Calculated properties

* N₃PW (P31m, no. 157): r2SCAN meta-GGA volume 10.0 Å³ per atom
* intermetallic Fe₃CoRh₄ (Im3̄m, no. 229): r2SCAN meta-GGA volume 13.3 Å³ per atom
* copper aluminum chloride CuAlCl₄ (P3₁21, no. 152): r2SCAN+rVV10 volume 24.2 Å³ per atom [expt.: CuAlCl4 (Pna21): volume = 25.06 Å³/atom (293 K, diffraction)]
* manganese rhodium sulfide Mn₂RhS₄ (Imma, no. 74): r2SCAN+rVV10 volume 18.1 Å³ per atom
* magnesium manganese tungsten oxide Mg₂MnWO₆ (P1̄, no. 2): r2SCAN+U volume 11.3 Å³ per atom
* barium silver antimonide BaAgSb (P6₃/mmc, no. 194): HSEsol volume 30.6 Å³ per atom [expt.: volume = 30.99 Å³/atom (diffraction)]
* Cu3Be7B2 (R3m): DFT (PBE) volume 8.3 Å³ per atom
* GeMn₂Ni₂Sb (I4̄2d, no. 122): r2SCAN meta-GGA volume 15.8 Å³ per atom
* tantalum nickel silicide Ta₃Ni₄Si₄ (Immm, no. 71): DFT (PBE) volume 13.3 Å³ per atom
* CsIO₃ (R3m, no. 160): DFT (PBE) volume 22.2 Å³ per atom [expt.: volume = 20.37 Å³/atom (296 K, diffraction)]
* tantalum copper silicide Ta₅Cu₃Si₄ (Cm, no. 8): DFT (PBE) volume 15.2 Å³ per atom
* NaCrTiO4 (P21/m): r2SCAN+U volume 12.1 Å³ per atom
* manganese palladium fluoride MnPd₂F₇ (P2₁, no. 4): r2SCAN+U volume 13.1 Å³ per atom
* BLu₃O₆ (P2₁/m, no. 11): DFT (PBE) volume 13.0 Å³ per atom
* potassium strontium cobalt hydride KSrCoH₆ (F4̄3m, no. 216): DFT (PBE) volume 13.6 Å³ per atom
* rubidium lead hafnium oxide Rb₄Pb₂Hf₃O₇ (P1̄, no. 2): r2SCAN meta-GGA volume 25.3 Å³ per atom